Crystal & Space group & System & Functional & Remark & Result & lab value \\
\hline
(11-23)-oriented As1 N3 Th3 surface & R-3, #148 & - & r²SCAN & - & surface energy per unit area 0.80 J m⁻² & - \\
In4 O9 Sc2 & P-3c1, #165 & - & r2SCANh & - & V/N 12.3 A^3/atom & - \\
V(PO4)F & C2/c & temperature: 300, mass of: V, mass: 200.0 & Boltzmann equation in the hybrid HSE06, with V's mass set to 200 & without scattering by spins & average lattice thermal conductivity at room temperature from the Boltzmann transport equation (HSE06, mass of one element changed) 8.58 W m-1 K-1; largest eigenvalue of the κl tensor at room temperature (Peierls–Boltzmann equation, HSE06, mass of one species rescaled) 11.62 W m-1 K-1; lattice thermal conductivity along the least conductive direction at room temperature (BTE, HSE06, atomic mass of one element changed) 4.29 W m-1 K-1; phonon thermal conductivity anisotropy (highest/lowest direction) at room temperature from the Boltzmann equation in HSE06, with mass substitution on one element 2.71; mean lattice thermal conductivity κl at room temperature from HSE06 Boltzmann transport, with all elements monoisotopic and one assigned a different mass 8.59 W m-1 K-1; κ_lat(300 K) along the a axis from the BTE with HSE06 force constants and mass substitution on one element 11.43 W m-1 K-1 & - \\
Sn2SiSe6 & C2/c & - & perturbation theory (r2SCAN) & - & AMSET input high-frequency relative permittivity 6.8 & - \\
Ge1 Se1 & Cmcm, #63 & orbitals: Ge Se & r2SCAN+D4 & - & monolayer ionization potential 4.78 eV; vacuum level offset ΔE_vac between the two sides of an isolated layer 0.00 eV; calculated band gap increase from bulk to freestanding monolayer 0.00 eV; 2D magnetization M2D of a freestanding layer 0 μB per nm²; E_exfol 15.3 meV Å⁻² & - \\
Co2 Dy3 Ga9 & Immm, #71 & - & r2SCAN, from the optical spectrum & - & plasma frequency of the conduction electrons 2.06 eV & - \\
Be2GeSiN4 & I-4 & - & r2SCAN, without spin-orbit coupling, over all directions & - & electron effective mass 0.40 m_e & - \\
Li1 Mn1 O4 V1 & Cmcm, #63 & - & r2SCAN, with a whole hole & - & O K-edge XANES first-peak cross section (full core hole) 0.735 Mb; position of the lowest-energy peak in the oxygen K-edge X-ray absorption spectrum calculated with a full 1s core hole 530.73 eV; energy of the first inflection in the oxygen K-edge XANES in the full core-hole (FCH) approximation 530.2 eV; energy of the strongest O K-edge peak (full core hole) 532.7 eV & - \\
clinopyroxene MgGeO3 & - & - & an optimally tuned hybrid with spin-orbit coupling & - & calculated energy band gap 6.05 eV & MgGeO3 (Pbca): optical gap 5.68 eV (polycrystal, 295 K, diffuse reflectance) \\
Co5 Fe4 & I4/mmm, #139 & - & r²SCAN & - & magnetic moment per atom 2.32 μB per atom & - \\
Fe2 O11 V3 Zn1 & P-1, #2 & - & r2SCAN+U & - & V/N 12.3 A^3/atom & - \\
LiGaO2 & Pna21 & - & r2SCAN+rVV10 & - & bulk modulus 98 GPa & - \\
Cd1 In4 S1 Sb4 & I-4, #82 & - & r2SCAN+rVV10 & - & calculated direct band gap 0.16 eV & - \\
perovskite HoScO3 & - & - & HSE & 4f levels left out & calculated direct band gap 6.40 eV & HoScO3 (Pnma): band gap 5.95 eV (film, ellipsometry) \\
Ge4 Ta3 Tm2 & P21/c, #14 & - & r2SCAN, for the best-conducting or the mean polarisation & above a zero of ε1 at 0.64 eV that is too damped to count & energy of the lowest-lying plasmon mode for the most conducting or the mean polarization 18.49 eV & - \\
Dy2 In1 Pd2 & P4/mbm, #127 & - & r²SCAN & - & Drude plasma frequency calculated with r2SCAN 3.77 eV; r2SCAN resistivity of a square wire of width 8 nm at room temperature 37.0 μΩ cm; r2SCAN electron-phonon resistivity at 77 K in the Ziman approximation 7.26 μΩ cm; Drude relaxation time at room temperature (r2SCAN) 10.1 fs; temperature coefficient of resistivity (TCR) due to electron-phonon scattering at room temperature, calculated with r2SCAN 0.343 % per K; maximum-to-minimum directional resistivity ratio 1.30 & - \\
K1 S2 Sm1 & R-3m, #166 & - & r²SCAN & - & r2SCAN electronic dielectric constant 4.53 & - \\
Li2Cu5Si4O14 & P-1 & - & Meep, on r2SCAN+U with the gap of HSE06 & - & wire-grid extinction ratio (ER) at λ = 248 nm 4.9 dB; optical transmission through the wire-grid polarizer (WGP) at 248 nm 77 % & - \\
trirutile Cr2WO6 & - & - & r2SCAN+U & - & Λ50 (r2SCAN+U phonon BTE, 300 K) 155.9 nm; 4-phonon to total scattering rate ratio τ_4ph⁻¹/τ_tot⁻¹ for heat-carrying modes (phonon BTE, r2SCAN+U, 300 K) 2.7 %; ratio of polycrystalline (50 nm grains) to single-crystal lattice thermal conductivity at room temperature in r2SCAN+U 36 % & - \\
Dy2Sc & P63/mmc & - & r2SCAN, with independent particles & - & optical constant k of the film at 365 nm 2.69; film RI at 365 nm 1.68 & - \\
Ho5SiS5 & C2/m & - & r2SCAN, with independent particles & - & optical constant k of the film at 365 nm 0.79; film RI at 365 nm 2.71 & - \\
Ag2 S2 Se2 Si1 Zn1 & C2, #5 & - & r2SCAN, harmonic & - & frequency of the lowest-lying optic mode at the Brillouin-zone centre (r²SCAN, imaginary taken as negative) 43 cm⁻¹; r2SCAN wavenumber of the highest optical mode at Γ excluding the non-analytical term 492 cm⁻¹; lowest cell-doubling phonon frequency (r2SCAN, negative if imaginary) 19 cm⁻¹; maximum phonon frequency (r2SCAN) 516 cm⁻¹; ⟨ωph⟩ (r2SCAN) 184 cm⁻¹; r2SCAN first phonon gap ω_top/ω_bottom (no gap = 1) 1.08 & - \\
TaNb12In3 & Pmmm & - & the bands' velocities (r2SCAN, with PBEsol's spin-orbit correction) & - & r²SCAN intraband plasma frequency with spin-orbit coupling correction, if any 2.73 eV & - \\
Ga3 O14 Si2 Sr3 Ta1 & P321, #150 & - & HSE & - & formation energy per atom -2.78 eV/atom & - \\
CdZn3S4 & I-42m & temperature: 300, mass of: Cd, mass: 65.4 & Boltzmann equation in r2SCAN, with Cd's mass set to 65.4 & - & orientation-averaged phonon thermal conductivity at room temperature from the Boltzmann transport equation using r²SCAN and a modified mass for one element 20.81 W m-1 K-1; maximum directional κL at room temperature from the r2SCAN phonon Boltzmann transport equation with one element's mass modified 20.99 W m-1 K-1; lowest directional κL at room temperature (r2SCAN, phonon BTE, mass of one element altered) 20.47 W m-1 K-1; lattice thermal conductivity anisotropy κ_max/κ_min at room temperature with one element's mass changed (BTE, r2SCAN) 1.03; r2SCAN BTE isotope-pure κph at room temperature, averaged over directions, with one element assigned a different mass 21.97 W m-1 K-1; average frequency-normalised phonon broadening at room temperature from Boltzmann transport in r2SCAN with a modified mass for one element 1.77 % & - \\
ErRh2Si2 & I4/mmm & - & r²SCAN & - & density ρ 8.91 g cm⁻³; signed distance to the hull of all other phases (positive above) -102 meV/atom; electronic DOS g(EF) 0.42 per eV per atom & - \\
Cs1 O6 Se2 Y1 & Pa-3, #205 & - & r²SCAN & - & shear modulus 29 GPa; Young's modulus E 69 GPa & - \\
Al3 La1 Mg1 & I-4m2, #119 & - & r²SCAN & - & density ρ 3.61 g cm⁻³; signed distance to the hull of all other phases (positive above) 24 meV/atom; cohesive energy 3.64 eV/atom; electronic DOS g(EF) 0.38 per eV per atom & - \\
N1 Si1 V3 & Cmcm, #63 & - & r²SCAN & - & V/N 11.2 A^3/atom & - \\
Al1 Ga2 Te3 & C2/m, #12 & - & phonons at Γ and the response to a field (r2SCAN+rVV10) & - & static dielectric constant εs (AMSET input) 10.0; polar phonon effective energy ħω_eff 25 meV & - \\
K1 Nb6 Se8 & P-3, #147 & - & r2SCAN+rVV10 & - & density ρ 6.61 g cm⁻³; signed distance to the hull of all other phases (positive above) -8 meV/atom; cohesive energy 5.31 eV/atom; electronic DOS g(EF) 0.15 per eV per atom & - \\
K2Zn5As4 & Cmcm & - & HSE06 with spin-orbit coupling where it matters, at 300 K & - & n-type DOS effective mass md* at the HSE06 level 0.28 m_e & - \\